DFT results

- Sr3CuAg2As3 (R32), biaxially strained by -3% in the (10-10) plane: DFT-r2SCAN volume 23.3 Å³ per atom
- BiPTe2I2 (Pm): DFT (LDA) volume 33.0 Å³ per atom
- BeZn3S4 (P-43m): MACE-MPA-0+D3(BJ) (machine-learned potential) volume 18.0 Å³ per atom
- HfPt2Ga (P63/mmc): HSEsol volume 16.6 Å³ per atom
- Be2CdHgTe4 (I-4): DFT-r2SCAN volume 28.2 Å³ per atom
- Ti2TaVC4 (R-3m): DFT-r2SCAN volume 10.1 Å³ per atom
- chalcopyrite CuInS2 (I-42d), -3% biaxial strain in the (001) plane: DFT-PBEsol volume 20.3 Å³ per atom [lab value: unstrained CuInS2 (I-42d): volume = 21.22 Å³/atom (diffraction)]
- Ti2NbAu (P4/mmm): PET-MAD-S 1.6 (machine-learned potential) volume 16.9 Å³ per atom
- cubic LuH2: DFT-PBEsol volume 10.2 Å³ per atom [lab value: volume = 10.62 Å³/atom (diffraction)]
- Cu3Sn (Immm): DFT-PBEsol volume 13.8 Å³ per atom [lab value: Cu3Sn (Cmcm): volume = 14.29 Å³/atom (293 K, diffraction)]
- TiHfSSe3 (P3m1): rVV10 volume 23.5 Å³ per atom
- TaCu2In (Fm-3m), biaxially strained by +2% in the (110) plane: DFT-PBEsol volume 15.3 Å³ per atom
- Ba2Sr2P2O (I4/mmm), +2% biaxial strain in the (001) plane: PBEsol+D3(BJ) volume 27.4 Å³ per atom
- MgMoO4 (C2/c): r2SCAN+rVV10 volume 11.6 Å³ per atom [lab value: MgMoO4 (C2/m): volume = 13.23 Å³/atom (293 K, diffraction)]
- Cu2HgSnSe2Te2 (Fmm2), ε_[010] = +1%, uniaxial: DFT-PBEsol volume 26.8 Å³ per atom
- Zr6MoSn (Pm-3): r2SCAN+SOC volume 21.6 Å³ per atom
- ZrTiN2O (C2/m): r2SCANh volume 12.1 Å³ per atom
- Pt3Zn (P-6m2): PET-OMat-S (machine-learned potential) volume 15.2 Å³ per atom [lab value: Pt3Zn (Pm-3m): volume = 14.75 Å³/atom (diffraction)]
- Ba2CaWO6 (C2/m): r2SCAN+rVV10 volume 14.7 Å³ per atom [lab value: Ba2CaWO6 (I4/m): volume = 14.76 Å³/atom (diffraction)]
- YHfN2 (R-3m): DFT-r2SCAN volume 12.9 Å³ per atom
- Mg4Te3O (P-43m): DFT-PBEsol volume 26.0 Å³ per atom
- Rb2Po (I4/mmm): DFT (LDA) volume 51.0 Å³ per atom
- ScZrRuCo (P4mm): AM05 volume 15.8 Å³ per atom
- Al4N3As (Cm): PET-OMat-S (machine-learned potential) volume 13.3 Å³ per atom